Crystal	Symmetry	Case	Theory	Remark	Result	measured
trigonal W2Cr	P-3m1	-	WC+SOC	doubtful	average Fermi velocity 4.575 10⁵ m/s	-
monoclinic PbSr3F8	C2/m	-	DFT-PBEsol	-	volumetric mass density 5.297 g cm⁻³; mean NN distance 2.499 Å; a 13.60 Å; b 4.101 Å; lattice parameter c 7.103 Å; conventional-cell β 99.98 deg	-
trigonal Ga4AlBN6	P3m1	-	rev-vdW-DF2	-	harmonic mean of the directional hole effective masses 0.599 m_0	-
orthorhombic sodium tetrafluoroborate	-	-1% biaxial strain in the (001) plane	PET-OMat-S (machine-learned potential)	-	energy relative to the unstrained structure 0.447 meV per atom; mean in-plane stress σ_∥ (positive = tensile) -0.581 GPa	-
tetragonal Sr2HfPbO6	P4/m	-	SevenNet-l3i5 (machine-learned potential)	-	enthalpy of formation -2.53 eV/atom	-
orthorhombic TaCoCu	Cmcm	+4.5% shear strain between [001] and [010]	DFT-PBEsol	-	mean NN distance 2.465 Å; min. Cu–1NN distance 2.323 Å; longest center-to-vertex distance in the Cu coordination polyhedron 2.407 Å	-
trigonal Sc5NiN6	P-3m1	-	DFT-PBEsol	-	maximum spin magnetic moment on a single atom 0.573 μB	-
Fe6CoPd5	P4/mmm	-	DFT-PBEsol	-	volumetric mass density 9.987 g cm⁻³; mean NN distance 2.599 Å; a 3.753 Å; lattice parameter c 10.93 Å; mean bond length between the Pd site and its 12 nearest neighbours 2.636 Å	-
tetragonal Sr2ZrSnO6	P4/mmm	at 2.5 GPa	MACE-MPA-0 (machine-learned potential)	-	V/N 14.1 A^3/atom	-
C14 SrMg2	-	-	DFT-PBE	-	V/N 31.3 A^3/atom	volume = 31.40 Å³/atom (diffraction)
SnCl4	P2/c	-	rVV10	-	V/N 26.6 A^3/atom	-
monoclinic Ti4MoAl3	Cm	-3% biaxial strain in the (100) plane	DFT-PBEsol	-	V/N 15.5 A^3/atom	-
trigonal In2GaAl5N8	P3m1	-1.6% biaxial strain in the (0001) plane	HSE06@PBE	-	calculated band gap E_g 1.91 eV	-
PtNiCu2	R-3m	-	DFT-PBE	-	average Fermi velocity 4.239 10⁵ m/s	-
IrRh2Al	P4/mmm	-	DFT-PBEsol	doubtful	density of states N(E) averaged over approximately E_F ± 0.2 eV 0.962 states/eV per atom	-
tetragonal ZnSnSb2 (zinc tin antimonide)	I-42d	-	DFT-PBE	-	V/N 32.7 A^3/atom	-
trigonal Ga3B3N5As	P3m1	-2.4% biaxial strain in the (0001) plane, other dimensions held	r2SCAN+D4	doubtful	density of states N(E) averaged over approximately E_F ± 0.4 eV 0.109 states/eV per atom	-
cubic KI (potassium iodide)	Pm-3m	-	DFT (LDA)	-	V/N 35.2 A^3/atom	KI (Fm-3m): volume = 43.78 Å³/atom (diffraction)
tetragonal Y2CoIn8	P4/mmm	-	DFT-PBE	-	net spin moment 0.00 μ_B/atom	-
cubic YTiFe4	F-43m	-	PET-OMat-S (machine-learned potential)	-	enthalpy of formation -0.12 eV/atom	-
rhombohedral In4AuSb5	R3m	-	DFT-PBE	-	volumetric mass density 6.001 g cm⁻³; mean NN distance 2.819 Å; a 4.637 Å; lattice parameter c 56.40 Å; mean bond length between the Au site and its 4 nearest neighbours 2.738 Å	-
Mn2NiCdSb2	R3m	-	MACE-MPA-0 (machine-learned potential)	-	single-crystal elastic constant C44 9.87 GPa	-
CaPb9Co2	P6/mmm	on the lattice of CaMg9Co2	DFT-PBEsol	-	mean NN distance 2.777 Å; mean first-shell distance at the Pb site 3.049 Å	-
NiHfO3	R-3	-	AM05	-	net spin moment 0.40 μ_B/atom	-